DFT results

When C4 Hf1 V1 W2 [No. 123] is calculated with PBEsol, the elastic constant C33 is 746.6 GPa, the elastic constant C44 is 177.1 GPa, the Poisson's ratio (Hill average) is 0.235, the longitudinal speed of sound in a polycrystal is 6.935 km/s, the transverse speed of sound in a polycrystal is 4.082 km/s and the elastic Debye temperature is 618.3 K.
When Cd2 Pb3 S3 Se2 [No. 44] (on the lattice of Cd2Hg3S3Se2) is calculated with HSEsol, the computed smallest direct gap is 0.716 eV.
We ran r2SCAN on L12 TaCo<sub>3</sub> and found that its lattice constant a is 3.600 Å, its density is 12.73 g/cm³, its mean distance to the nearest neighbour is 2.546 Å, its shortest distance from Co to its first shell of neighbours is 2.546 Å and its longest distance from Co to its first shell of neighbours is 2.546 Å. When TaCo3 (Pm-3m) is measured, a = 3.647 Å (α, fcc) and the density is 12.25 g/cm³ (α, Cu3Au type, X-ray density, metastable phase, X-ray diffraction).
We ran PBEsol+SOC on Cu3 Pd3 V2 [No. 21] (remark: not the ground state) and found that its computed band gap is 0.00 eV.
When Ga2 Mg1 P4 Si1 [No. 121] is calculated with LDA (remark: doubtful: it includes the strain energy of another functional's geometry), the formation energy is -0.39 eV per atom.
When B7 N3 P2 Sb2 [No. 160] is calculated with r2SCAN, the density is 4.587 g/cm³, the mean distance to the nearest neighbour is 1.771 Å, the lattice constant a is 3.129 Å, the lattice constant c is 54.21 Å and the mean distance from the N site to its 4 nearest neighbours is 1.790 Å.
When ordered KI<sub>0.5</sub>Br<sub>1.5</sub> [No. 12] is calculated with r2SCAN, the highest zone-centre vibration of the computed cell is 181.1 cm⁻¹.
We ran rVV10 on 1T-PdSe<sub>2</sub> (at 1 GPa) and found that its volume is 20.8 Å³ per atom. As measured, PdSe2 (Pbca) at ambient pressure has a volume of 21.20 Å³/atom (diffraction).
When La3 N1 O1 S2 [No. 12] (+0.75% shear strain between [100] and [010]) is calculated with HSE06, the computed band gap is 2.93 eV.
When Ba2MgS2Br2 [I4/mmm] is calculated with BLYP+D3(BJ), the lowest optical phonon at the zone centre (negative if imaginary) is 60.10 cm⁻¹.
When ordered In<sub>0.25</sub>Ga<sub>0.75</sub>As [No. 25] (-1% biaxial strain in the (010) plane) is calculated with HISS, the volume is 23.4 Å³ per atom.
We ran r2SCAN on Au5 Ta1 [No. 12] (at 9 GPa) and found that its density of states within about 0.2 eV of the Fermi level is 0.407 states/eV per atom.
When Fe2 Ta1 Zr1 [No. 123] is calculated with r2SCAN, the lattice constant a is 3.108 Å, the lattice constant c is 6.320 Å, the density is 10.44 g/cm³ and the mean distance to the nearest neighbour is 2.675 Å.
When Br2 H1 K1 [No. 166] is calculated with optPBE-vdW, the formation energy is -1.17 eV per atom.
When ordered Al<sub>0.5</sub>In<sub>0.5</sub>Pt [No. 63] is calculated with PBEsol, the resistivity at 300 K is 9.0 μΩ cm.
We ran M05 on Ca1 Cl2 [No. 166] and found that its computed band gap is 7.75 eV. When Ca1 Cl2 (Pnnm) is measured, the band gap is 10.5 eV (single crystal, XPS and quantum yield).